Calculated properties

Measurements on LaOBr (P4/nmm) at ambient pressure find an optical gap of 5.35 eV (powder, diffuse reflectance edge). According to r²SCAN+D3(BJ)-ATM, LaOBr in P4/nmm, no. 129 (at 1 GPa) has a calculated bandgap of 4.2 eV.

According to r2SCAN meta-GGA, AlBiSe2 (aluminum bismuth selenide) in C2/c, no. 15 (in the unit cell of AlBiS2) has an average distance from each atom to its closest neighbor of 2.516 angstrom and a mean distance d_avg of the 3 nearest atoms from the Se site of 2.448 angstrom.

According to AM05, KTlI2 in R3m has an orientationally averaged electronic relative permittivity ε_r,∞ of 3.875, a polarization-averaged long-wavelength refractive index of 1.969 and a n_e − n_o of -0.002.

According to r2SCAN meta-GGA, BaZrN2 (barium zirconium nitride) in I-42d, no. 122 has a ΔE_f of -1.5 eV atom⁻¹.

At the r2SCAN meta-GGA level, HfHgSe2 (hafnium mercury selenide) in R-3m, no. 166 shows an average electron effective mass of 0.41 m_0.

According to PBEsol+DMFT, Pt5Rh intermetallic in P4/mmm, no. 123 has a highest long-lived on-site d-electron moment in the paramagnetic (PM) phase of 0.251 Bohr magnetons, a max. d-shell μ_inst of 1.296 Bohr magnetons and a quasiparticle mass enhancement factor m*/m_b of 1.071.

According to DFT (PBEsol), LuScAsTe in R3m, no. 160 has an average volume per atom of 23 A^3/atom.

According to r2SCAN meta-GGA, ZnThN2 (zinc thorium nitride) in Pmmn, no. 59 has a directional harmonic mean hole mass ⟨1/m_h*⟩⁻¹ of 1.490 m_0.

At the HSE06 hybrid DFT level, SnSi5 (tin silicide) in I-4m2, no. 119 (at 3 GPa) shows a calculated bandgap of 0.9 eV.

At the r2SCAN meta-GGA level, Sr2Ca2Mg2SbAsP2 in Cm, no. 8 shows a ΔE_f of -1.2 eV atom⁻¹.

At the HSE06 hybrid DFT level, AuAlS2 in C2/c (-0.75% biaxial strain in the (001) plane) shows a calculated bandgap of 1.5 eV.

According to DFT (PBEsol), Be2Sn2P3As in C2, no. 5 (+1.2% (001) biaxial strain) has a calculated lowest direct bandgap of 0.833 eV.

According to DFT (PBEsol), MgRuCoSi in F-43m (on the lattice of MgRuRhSi) has an average DOS within approximately ±0.2 eV of the Fermi level of 0.655 states/eV per atom, an average Fermi velocity of 3.985 10⁵ m/s, a highest spin magnetic moment among all atomic sites of 0.000 Bohr magnetons, an isotropically averaged Drude plasma energy of 5.248 eV and a bulk resistivity × MFP, directional mean of 10.43 10⁻¹⁶ Ω m².

At the PET-OMat-S (machine-learned potential) level, Co2Ge (cobalt germanide) in Fm-3m, no. 225 shows an average volume per atom of 13 A^3/atom.

According to evGW0@PBEsol, Cs2Rb2OIBr in I4mm has a calculated lowest direct bandgap of 2.828 eV.

In experiments on unstrained BaSi2 (orthorhombic, BaSi2 type, Pnma), the band gap is 1.3 eV (300 K, indirect; one of two listed values). At the GW (G₀W₀@r²SCAN) level, orthorhombic BaSi2 in Pnma, no. 62 ((010) plane strained biaxially by +1.6%, remaining dimensions unchanged) shows a calculated bandgap of 1.5 eV.

At the DFT (PBEsol) level, ScCdAu4 intermetallic in F-43m, no. 216 shows a bulk modulus B_0 of 134 GPa.

According to LDA (VWN), Cd2Zn2S3Te in R3m, no. 160 (-3% (0001) biaxial strain) has a calculated bandgap of 0.0 eV.

According to PET-OMat-S+D3(BJ) (machine-learned potential), NaBeAs in P-6m2 has a bulk modulus B_0 of 49 GPa.

According to MACE-MPA-0 (machine-learned potential), Cs2CuAuBr6 (cesium copper gold bromide) in I4/mmm, no. 139 (remark: without LO-TO splitting) has a highest phonon wavenumber at q = 0 (without LO–TO splitting) of 304 cm⁻¹.

At the HSE06 hybrid DFT level, Ba2PdAuP2 in P-6m2 (at 2 GPa) (remark: doubtful: the average over energy may be far from the value at the Fermi level itself, and can even change the other way) shows an average DOS within approximately ±0.2 eV of the Fermi level of 0.168 states/eV per atom.

At the HSE12 level, Mg2ZnS2Te in Cmc21, no. 36 shows an average volume per atom of 25 A^3/atom.

According to HSE06 hybrid DFT, Zn2ZrN2 in P-3m1 (on the lattice of Mg2ZrN2) has a calculated bandgap of 0.0 eV.

At the SevenNet-l3i5 (machine-learned potential) level, InGaAl4N4P2 in Cm shows an average volume per atom of 14 A^3/atom.